Simulation summary

r2SCAN+rVV10 gives wurtzite-derived beta-CuGaO₂ a net magnetization of 0.00 μ_B/atom.

DFT-r2SCAN predicts that TaV3C (space group Pnma) has a net magnetization of 0.00 μ_B/atom.

In the lab, Sb8Te9 (R-3m) shows a volume of 31.85 Å³/atom (293 K, diffraction). r2SCAN+D4 predicts that Sb₈Te₉ (space group #166) has a volume of 32.8 Å3/atom.

DFT-r2SCAN predicts that LaAl₃Ge₃ (space group #194) has a volume of 23.1 Å3/atom.

DFT-HSE06 predicts that CaNbF₆ (space group #166) (remark: the magnetic order is undecided) has a net magnetization of 0.12 μ_B/atom.

DFT-r2SCAN predicts that the (100) surface plane of Rh₃Cd₂Sn (space group #65) has a WF of 4.55 eV.

a hydrogen-like model (on r2SCAN+rVV10's band mass) gives a chlorine dopant on an oxygen site in LaBiOSe₂ (space group #129) (remark: a hydrogen-like estimate) a HSE06 donor ionization energy of 0.00 eV and a HSE06-calculated depth ΔE of the deepest defect level from the closer of E_c and E_v of 0.00 eV.

DFT-HSE06 predicts that ordered In₀.₇₅Al₀.₂₅As (space group #215) has a theoretical minimum vertical gap between the valence and conduction bands of 1.04 eV and a theoretical fundamental gap including spin–orbit effects of 0.92 eV.

DFT-HSE06 gives Lu15BiV16O64 (space group I-4m2) a theoretical fundamental gap including spin–orbit effects of 4.05 eV.

r2SCAN+rVV10 gives the (201̄) surface plane of Y₄CI₅ (space group #12) a WF of 3.78 eV.

DFT-r2SCAN gives Co8RuGe8Te7 (space group P1) a crystal density of 8.13 g/cm3, a formation energy with respect to competing phases of 172 meV per atom and a cohesive energy of the solid of 3.78 eV/atom.

DFT-r2SCAN predicts that the (201̄) surface plane of CaV₂O₆ (space group #12) has an E_ads(H₂O) of -0.98 eV.

DFT-r2SCAN predicts that BaIr₂ (space group #191) has a volume of 25.9 Å3/atom.

DFT-r2SCAN predicts that SnIrSe (space group Pbca) has a splitting between the spin-up and spin-down conduction band minima of 0.00 eV, an energy separation to the next conduction band at the CBM of 0.19 eV, a minimum energy spacing between the highest and second-highest valence bands near the band edge of 0.14 eV, a hole effective mass in the lightest direction of 0.34 mₑ, a highest hole effective mass in any crystal direction of 2.17 mₑ and a magnitude of the exchange splitting of the valence band edge of 0.00 eV.

DFT-PBEsol predicts that Sc₈Te (space group #139) has a shear modulus of 31 GPa and a modulus of elasticity of 80 GPa.

RPA on RPBE's orbitals, for r2SCAN's lowest face predicts that Ta4Ni3 (space group P6/mmm) has an E_surf (RPA) of 2.59 J/m^2.

DFT-HSE06 gives HgCdSbCl (space group #51) a theoretical energy gap of 1.46 eV.

DFT-r2SCAN gives Gd₁₆Bi₁₅SbO₄₈ (space group #146) (remark: the magnetic order is undecided) a net magnetization of 0.00 μ_B/atom.

r2SCAN+rVV10 gives the (011) surface plane of Au₃(BN₄O₁₂)(NO₂)₄(NO₃)₁₂ (space group #2) (remark: perhaps lowered by a distortion) a surface energy σ of 0.18 J/m^2.

DFT-r2SCAN gives the (112) surface plane of CaLa₂GeO₆ (space group #14) an IP of 5.75 eV.

r2SCAN+rVV10 predicts that Ti₂In₂N (space group #164) has a net magnetization of 0.00 μ_B/atom.

DFT-r2SCAN gives MoBe (space group #63) a K_0 of 223 GPa.

DFT-r2SCAN gives the (111) surface plane of MgV₄₇N₂₄ (space group #8) a surface energy σ of 2.80 J/m^2.

r2SCAN+rVV10 predicts that Sr₃Ni₄As₄ (space group #71) has a formation energy per atom of -0.80 eV/atom.